Ba2ZrTiO6 in Pmm2 (-1.5% biaxial strain in the (001) plane) was studied in DFT (PBE), where its cell length a equals 4.085 angstrom, its b equals 8.074 angstrom, its lattice constant c equals 4.292 angstrom, its crystal density equals 5.979 g/cm3, its avg. NN distance rNN equals 2.141 angstrom and its shortest O nearest-neighbour distance equals 1.813 angstrom.
ordered GaTe₀.₂₅Se₀.₇₅ in P3̄m1 (P3̄m1 configuration, 17% heteroatomic pairs) was studied in PBE+D3(BJ), where its hole effective mass mh* harmonically averaged over directions equals 0.150 m_e and its total energy with respect to the P3m1-ordered phase equals 0.179 meV per atom.
Within MACE-MPA-0 (machine-learned potential), Ga5AlN3Sb3 in Pm (+1% biaxial strain in the (010) plane) is found to have a cell volume per atom of 23.1 Å³/atom.
ordered In₀.₅GaAl₀.₅O₃ in Cm (biaxial ε∥ = +0.5%, (001) plane) was studied in MACE-MPA-0 (machine-learned potential), where its cell volume per atom equals 11.6 Å³/atom.
Within r2SCAN+D3(BJ), TaReS₂Te₂ in P3m1 is found to have a ΔHf of -0.45 eV per atom.
ordered AlAs₀.₅P₀.₅ in F4̄3m was studied in PET-OMAD-S (machine-learned potential), where its shear modulus (VRH average) equals 38.73 GPa, its Young's modulus (Voigt–Reuss–Hill average) equals 99.26 GPa, its elastic stiffness c11 equals 109.9 GPa, its elastic stiffness c12 equals 58.51 GPa, its elastic stiffness c44 equals 51.01 GPa and its Poisson's ratio (Voigt–Reuss–Hill average) equals 0.281.
An atomically thin sheet of germanium monosulfide (constrained to the GeSe lattice) was studied in DFT (LDA), where its EA equals 3.73 eV.
LaIn₂N₃ in P3̄m1 was studied in PET-OMAD-S (machine-learned potential), where its shear modulus (VRH average) equals 95.99 GPa, its Young's modulus (Voigt–Reuss–Hill average) equals 237.1 GPa, its elastic stiffness c11 equals 297.5 GPa, its elastic stiffness c12 equals 102.2 GPa, its elastic stiffness c13 equals 37.02 GPa and its elastic stiffness c33 equals 395.9 GPa.
Within DFT (PBE), ordered AlP₀.₁₂₅As₀.₈₇₅ in Pm is found to have a crystal density of 3.452 g/cm3, an avg. NN distance rNN of 2.457 angstrom, a cell length a of 6.984 angstrom, a b of 4.034 angstrom, a lattice constant c of 13.38 angstrom and an angle β between the conventional lattice vectors a and c of 100.0 °.
Within r2SCAN+rVV10, Sn2Ge3Si3 in Cm (+0.8% uniaxial strain along [001]) is found to have a cell volume per atom of 24.5 Å³/atom.
Within DFT (LDA), sodium oxide in Fm3̄m (ε_[111] = -1.2%, uniaxial) is found to have a cell volume per atom of 13.1 Å³/atom. Experiment gives unstrained Na2O (Fm-3m) a volume of 14.25 Å³/atom (diffraction).
Within PET-OMat-S (machine-learned potential), TaNbC2 in R-3m (-1.5% biaxial strain in the (0001) plane, other dimensions held) is found to have a ΔE vs. the undeformed cell of 11.54 meV per atom and a mean in-plane stress σ∥ (positive = tensile) of -11.34 GPa.
Within DFT (PBE), Cs4V2S5 in Cm (remark: doubtful: it includes the strain energy of another functional's geometry) is found to have a ΔHf of -1.08 eV per atom.
Within PW91, SrAgBi in P6₃/mmc (shear strain of +3.38% between the [112̄0] and [0001] directions) is found to have a calculated energy gap of 0.00 eV.
antifluorite rubidium sulfide was studied in DFT (PBEsol), where its crystal density equals 2.984 g/cm3, its avg. NN distance rNN equals 3.323 angstrom, its cell length a equals 7.673 angstrom and its ⟨d⟩ from the S site to its 8 NNs equals 3.323 angstrom. Experiment gives it a density of 2.912 g/cm³ (C1) and a = 7.65 Å (antifluorite).
Within PBEsol+D3, silver hexafluorosilicate in Fm3̄m is found to have a calculated energy gap of 2.23 eV.